First-principles data

Q: What does hybrid DFT (HSE06) give for Ca₂Sn₃O₈ (C2/m)?
A: The theoretical bandgap is 4.31 eV.

Q: What does DFT (r2SCAN) give for AgMg₂InTe₄ (I-42m)?
A: The theoretical bandgap is 1.64 eV.

Task: estimate the hybrid DFT (HSE06) result for Y₂ZrO₅ (C2/m).
Answer: theoretical bandgap 5.20 eV

Task: estimate the G0W0 with spin-orbit coupling result for In₃AlSb₄ (P-43m).
Answer: theoretical bandgap 0.60 eV

Task: estimate the an optimally tuned hybrid with spin-orbit coupling result for zinc-blende aluminum antimonide.
Answer: theoretical bandgap 1.68 eV
In the lab, it shows a band gap of 1.6 eV.

Q: What does DFT (r2SCAN) give for Sc6FeTe2 (P-62m) (no spin)?
A: The theoretical bandgap is 0.00 eV.
In experiments on Sc6FeTe2 (P-62m), the band gap is 0 eV (a metal, no gap).

Task: estimate the DFT (r2SCAN) result for CaCoRhSi₂ (I-4m2).
Answer: theoretical bandgap 0.00 eV

Q: What does DD-RSH-CAM with spin-orbit coupling give for In2GeTe6 (C2/c)?
A: The theoretical bandgap is 1.34 eV.

Task: estimate the DFT (r2SCAN) result for Sc4Ge3O12 (P-1).
Answer: theoretical bandgap 4.19 eV

Task: estimate the hybrid DFT (HSE06) result for Bi2O3 (P-421c).
Answer: theoretical bandgap 2.68 eV
Experiment gives it an optical gap of 2.27 eV (from a Tauc plot for an indirect gap, at an unstated temperature, by diffuse reflectance, on a powder).

Q: What does hybrid DFT (HSE06) give for CaZn₂N₂ (P-3m1)?
A: The theoretical bandgap is 1.89 eV.
In the lab, it shows a band gap of 1.9 eV (crystalline CaZn2N2, powder, 300 K, optical absorption).

Task: estimate the HSEsol result for K₂CuSb (Cmcm).
Answer: theoretical bandgap 1.71 eV

Q: What does DFT (r2SCAN) give for CsCu3TiSe4 (P21/m)?
A: The theoretical bandgap is 1.47 eV.

Task: estimate the hybrid DFT (HSE06) result for ZnBeTe2 (P-4m2).
Answer: theoretical bandgap 2.57 eV

Task: estimate the HSE06+D3 result for Ag₂GeS₃ (Cmc2₁).
Answer: theoretical bandgap 1.77 eV
As measured, Ag2GeS3 (Cmc21) has a band gap of 1.98 eV (optical absorption edge).

Q: What does r2SCAN+rVV10 give for Bi2Se (P-3m1)?
A: The theoretical bandgap is 0.00 eV.

Task: estimate the hybrid DFT (HSE06) result for Al₂HfO₅ (Cmcm).
Answer: theoretical bandgap 6.82 eV

Q: What does hybrid DFT (HSE06) give for wollastonite-type calcium metagermanate?
A: The theoretical bandgap is 5.37 eV.

Task: estimate the hybrid DFT (HSE06) result for bismuth diselenide (BiSe₂) (C2/m).
Answer: theoretical bandgap 1.27 eV

Q: What does G0W0 with spin-orbit coupling give for LiTlZnSe₂ (P3m1)?
A: The theoretical bandgap is 1.87 eV.

Task: estimate the r2SCAN+rVV10 result for Ag₂BiCuSe₄ (I-4).
Answer: theoretical bandgap 0.00 eV

Task: estimate the hybrid DFT (HSE06) result for LiZn₂F₅ (C2/c).
Answer: theoretical bandgap 6.82 eV

Q: What does r2SCANh give for La₃Ga₅SnO₁₄ (P321)?
A: The theoretical bandgap is 5.03 eV.
When it is measured, the band gap is 4.6 eV (langasite family).

Q: What does r2SCANh give for wurtz-stannite Cu₂MgSiSe₄?
A: The theoretical bandgap is 2.06 eV.

Task: estimate the G0W0 with spin-orbit coupling result for Ag₂HgSiS₄ (Pna2₁).
Answer: theoretical bandgap 2.06 eV

Q: What does DFT (r2SCAN) give for Th₃Mn (Cmcm)?
A: The theoretical bandgap is 0.00 eV.

Q: What does G0W0 with spin-orbit coupling give for Ba₄Zr₃TiO₁₂ (P4/mmm)?
A: The theoretical bandgap is 3.56 eV.

Q: What does hybrid DFT (HSE06) give for Cd4Al6O12Te (I-43m)?
A: The theoretical bandgap is 3.86 eV.

Q: What does hybrid DFT (HSE06) give for GeSiS₃ (P2₁/c)?
A: The theoretical bandgap is 3.09 eV.

Q: What does hybrid DFT (HSE06) give for SiNCl (Pca2₁)?
A: The theoretical bandgap is 6.94 eV.

Task: estimate the DFT (r2SCAN) result for Y₂CoRu₃Si₄ (P-4m2).
Answer: theoretical bandgap 0.00 eV

Q: What does evGW0 give for KZn₂(BO₃)Br₂ (R32)?
A: The theoretical bandgap is 7.21 eV.
When KZn2(BO3)Br2 (R32) is measured, the optical gap is 6.01 eV (UV absorption edge).